Computed values

ordered Sn0.2Ge0.8 (No. 160) by r2SCAN → unit cell dimension a 4.148 Å, c 50.83 Å, density 5.384 g cm⁻³, average nearest-neighbour interatomic distance 2.505 Å
chalcopyrite copper indium disulfide by r2SCAN → unit cell dimension a 5.521 Å, c 11.13 Å, density 4.748 g cm⁻³, average nearest-neighbour interatomic distance 2.356 Å, min. NN distance for Cu 2.311 Å; vs experimental value: a = 5.528, c = 11.08 Å (chalcopyrite, 298 K), density 4.75 g/cm³ (chalcopyrite)
LaNi2P2 (No. 139), -1% biaxial strain in the (001) plane by r2SCAN → unit cell dimension a 3.951 Å, c 10.26 Å, density 6.598 g cm⁻³, average nearest-neighbour interatomic distance 2.439 Å, shortest La nearest-neighbour distance 3.156 Å, distance from La to its farthest first-shell neighbor 3.238 Å; vs experimental value: unstrained LaNi2P2 (I4/mmm): a = 4.01, c = 9.604 Å (295 K, X-ray diffraction)
InAl2BN4 (No. 111), +3.6% uniaxial strain along [001] by r2SCAN → unit cell dimension a 4.335 Å, c 4.427 Å, density 4.704 g cm⁻³, average nearest-neighbour interatomic distance 1.788 Å, shortest N nearest-neighbour distance 1.675 Å, distance from N to its farthest first-shell neighbor 1.675 Å
ordered VCoSi0.25Ge0.75 (No. 215), at 8 GPa by HSE06 → unit cell dimension a 5.353 Å, density 7.423 g cm⁻³, average nearest-neighbour interatomic distance 2.308 Å, shortest Ge nearest-neighbour distance 2.327 Å, distance from Ge to its farthest first-shell neighbor 2.327 Å, relative volume variation -3.497 %
NiSn2 (I4/mcm) by r2SCAN → unit cell dimension a 6.380 Å, c 5.535 Å, density 8.729 g cm⁻³, average nearest-neighbour interatomic distance 2.750 Å, mean interatomic distance between tin and its 15 nearest neighbouring atoms 3.182 Å
NaLi3Be2S4 (Cm), at 2 GPa by HSE06 → unit cell dimension a 11.59 Å, unit-cell parameter b 5.242 Å, c 5.679 Å, density 2.098 g cm⁻³, average nearest-neighbour interatomic distance 2.259 Å, shortest S nearest-neighbour distance 2.081 Å
V2CGe (No. 160) by r2SCAN → unit cell dimension a 2.968 Å, c 18.39 Å, density 6.625 g cm⁻³, average nearest-neighbour interatomic distance 2.172 Å; vs experimental value: V2CGe (P63/mmc): density 6.49 g/cm³ (theoretical density from lattice parameters)